DFT results

crystal & space group & system & method & remark & result & expt. \\
\hline
Cd$_4$SSe$_2$Te & R3m & - & HISS+SOC & - & calculated E$_g$ 0.0 eV & - \\
Cr3Si-type Nb$_3$Rh & - & +1% uniaxial strain along [110], other dimensions held & PET-OMat-S (machine-learned potential) & without LO-TO splitting & ω$_{max}$(Γ) 293 cm-1 & - \\
TaNb$_3$CN & Imm2 & - & DFT (r2SCAN) & - & near-Fermi-level density of states (DOS, window half-width ≈ 0.2 eV) 0.743 states/eV per atom; ħω_p (directional average) 3.445 eV; directionally averaged resistivity–mean free path product 12.40 10⁻¹⁶ Ω m² & - \\
Fe2MnPd & Cmmm & - & hybrid DFT (HSE06) & not the ground state; doubtful & average volume per atom 15 A^3/atom & - \\
ZnLaSn & P4/nmm & on the lattice of MgLaSn & hybrid DFT (HSE06) & - & calculated E$_g$ 0.0 eV & - \\
In$_2$Al$_2$As$_3$P & R3m & - & hybrid DFT (HSE06) & - & calculated E$_g$ 1.5 eV & - \\
Ir$_3$ZnGa$_2$ & P4/mmm & - & DFT (r2SCAN) & - & lowest zone-center optical phonon frequency (negative if imaginary) 67.30 cm-1 & - \\
Y$_2$ScSi$_6$ & P6/mmm & - & LDA (VWN) & doubtful & near-Fermi-level density of states (DOS, window half-width ≈ 0.2 eV) 0.593 states/eV per atom & - \\
TlHIBr & Ima2 & - & DFT (r2SCAN) & - & harmonic average of the effective mass of holes over crystal directions 0.513 mₑ; highest phonon frequency at q = 0 for the cell used in the calculation 1203 cm-1; mixing enthalpy with respect to I4/mcm TlHBr$_2$ and I4/mcm TlHI$_2$ -0.072 meV atom⁻¹ & - \\
copper germanium selenide & Cc & - & MS2 & doubtful: it includes the strain energy of another functional's geometry & formation energy per atom -0.2 eV/atom & formation enthalpy -173.9 kJ/mol (powder, 298 K, EMF with a solid Cu+ electrolyte) \\
In$_4$AlN$_2$Sb$_3$ & R3m & - & MS0 & - & formation energy per atom 0.2 eV/atom & - \\
Rb2TlInBr4 & P2/m & - & DFT (PBEsol) & - & lowest zone-center optical phonon frequency (negative if imaginary) 20.43 cm-1; mean clamped-ion dielectric constant 3.652; zero-frequency electronic refractive index (directional average) 1.911 & - \\